Simulation summary

formula, symmetry, case, theory, remark, result, measured
VMoS₂Se₂, P3m1, "neutral molybdenum antisite on the selenium site (next to 3 V), 24-atom host supercell", LDA, -, electronic DOS in a window of about ±0.4 eV centered on the Fermi energy 0.238 states/eV per atom; total magnetization of the cell 0.000 Bohr magnetons; highest spin moment of any atom 0.000 Bohr magnetons, -
InB₅N₆, P31m, -, PBEsol, -, harmonic mean of the directional hole effective masses 0.960 m_0; mixing enthalpy with respect to P63mc InN and P63mc BN 280.8 meV atom⁻¹, -
(11-20) ordered Mg₀.₂Zn₀.₈S₀.₈Se₀.₂ surface, R3m, t_film = 5.8 Å, PBEsol, -, ionization energy 5.90 eV, -
Cu2Zn, Cmcm, "(001) surface, 7.4 Å film", PBEsol, -, work function Φ 4.57 eV, -
MgCdSSe, P3m1, "(11-20) surface, 12.5 Å film", PBEsol, -, calculated band-gap energy 1.88 eV, -
YLaB₆C₆, R3m, -, LDA, doubtful: it includes the strain energy of another functional's geometry, formation enthalpy -0.08 eV/atom, -
ordered Mg₀.₅Zn₀.₅O, Cm, -, HSE06@PBE, -, calculated min. direct gap 3.842 eV, "Mg0.5Zn0.5O (alloy, P63mc): band gap 4.5 eV (film)"
orthorhombic SiS₂, -, -, PBE+D3(BJ), -, atomic volume 23.6 Å^3/atom, volume 24.65 Å³/atom (diffraction)